First-principles data

formula	space group	system	lab value	theory	remark	result
Pt13Te15	R3m	-	-	r²SCAN+D4	-	formation energy -0.4 eV/atom
CuBi	Pmma	-	-	r²SCAN+rVV10	-	bulk modulus K 48 GPa
CuCd3InS5	P1	neutral Cu vacancy, Cu-rich	-	r2SCAN	-	formation energy 1.0 eV
B₅AsP₄	I-4m2, tetragonal	-	-	r²SCAN+rVV10	-	mass density 3.50 g/cm3; E_hull (compound itself excluded from the hull) 13 meV atom⁻¹; cohesive energy of the solid 5.28 eV/atom
WAs₆O₁₂	R-3, rhombohedral	-	-	r2SCAN	-	volume 18 Å3/atom
tetragonal Mo5Si3	I4/mcm	-	shear modulus = 126 GPa (single crystal, average of single-crystal elastic constants), Young's modulus = 323 GPa	r2SCAN	-	shear modulus G 132 GPa; Young's modulus of elasticity 337 GPa
Al13SbP10S3	P3	-	-	r²SCAN+rVV10	-	formation energy -0.8 eV/atom
Na₂MgO₂	Immm, orthorhombic	-	-	r2SCAN	-	bulk modulus K 64 GPa
LiLa₇Ni₈O₁₆(O₂)₈	P1, triclinic	-	-	r²SCAN+U	-	volume 13 Å3/atom
AgMg2GaSe4	Pmn21	-	-	r²SCAN+rVV10	-	volume 25 Å3/atom
CaBeI4	P21/c	-	-	r²SCAN+rVV10	-	bulk modulus K 15 GPa
ReIrGa₅Si	C2/m, monoclinic	-	-	r2SCAN	-	shear modulus G 64 GPa; Young's modulus of elasticity 165 GPa
CaCoN	P4/mmm	-	-	r2SCAN	-	calculated direct band gap 0.21 eV
Rb₂NaNbF₆	I4/mmm, tetragonal	-	-	r2SCAN	the magnetic order is undecided	magnetic moment per atom 0.2 μB per atom
La₂O	P4/mmm, tetragonal	-	-	r²SCAN+rVV10	-	calculated band gap Eg 0.0 eV
Nd₃MnSi₅	P-62m, hexagonal	-	-	r2SCAN	4f moments left out	highest magnetic moment on any atom 3.18 μ_B; volume magnetization μ0M 0.19 T; abs((N_↑ − N_↓)/(N_↑ + N_↓)) at EF 9 %; energy gain of the FM state over the most stable alternative spin configuration 4 meV per magnetic atom